DFT results

crystal; space group; system; theory; remark; average volume per atom [A^3/atom]; measured
LiYBaSe₃; P2₁/m, #11; -; DFT (PBEsol); -; 26.8; -
Ga₄InAlCu₂La₂; Pmm2, #25; -1.5% (100) biaxial strain; DFT (PBEsol); -; 19.0; -
chromium(III) nitride; P6̄m2, #187; -; DFT (PBEsol); -; 7.8; CrN (Fm-3m): volume 8.92 Å³/atom (diffraction)
FeRuSr₂O₆; C2/m, #12; +1% [100] uniaxial strain; hybrid DFT (HSE06); -; 12.1; -
MoSi₃C₄; Fmm2, #42; Amm2 configuration; MACE-MPA-0 (machine-learned potential); -; 11.3; -
In₃Ru; P4₂/mnm, #136; -; BLYP; -; 25.0; -
InGaCl6; C2; -; rev-vdW-DF2; -; 24.7; -
In₃Cu₃Pd₂; P6̄2m, #189; -; DFT (PBEsol); -; 16.2; -
caesium hexafluoroiridate(IV); Fm3̄m, #225; +3% (111) biaxial strain; DFT (PBEsol); -; 20.7; unstrained Cs2IrF6 (P-3m1): volume 18.78 Å³/atom (296 K, diffraction)
In4B2P5As; P3m1; -; DFT (r2SCAN); -; 21.4; -
MnMoAs; P4/nmm, #129; -; revTPSS; "not the ground state; doubtful"; 15.5; -
CdMg₂CaSe₄; Fmmm, #69; -; DFT (PBEsol); doubtful: it relaxed to a cell whose proportions differ from the given one's by over 8%; 22.3; -
Ta2TiWCo8; P-4m2; at 6 GPa; DFT (PBEsol); -; 11.7; -
BiGd₄SbN₄; P4/mmm, #123; -; hybrid DFT (HSE06); -; 21.9; -
Hf3Si2N; P-3m1; -; hybrid DFT (HSE06); doubtful: it relaxed to a cell whose proportions differ from the given one's by over 8%; 16.3; -
PtTa2S2Se4; P3m1; -; rev-vdW-DF2; -; 21.6; -
Zn4O3S; I-42m; +1.6% uniaxial strain along [110]; DFT (PBEsol); -; 13.4; -
CsErS2; P63/mmc; -; DFT (PBEsol); not the ground state; 27.6; -
YNi3Si2; P6/mmm; -; DFT (r2SCAN); -; 13.7; -
UAg2Ge2; I4/mmm; -; DFT (r2SCAN); -; 20.0; -
Al₄MgSr; P6/mmm, #191; -; vdW-DF-cx; -; 22.3; -
PdCs₂F₃Cl; Amm2, #38; -; hybrid DFT (HSE06); -; 27.2; -
InHgN₃O₆; R3, #146; -; DFT (r2SCAN); -; 14.8; -
NiZn₇; Fm3̄m, #225; -; SCAN+rVV10; -; 12.8; -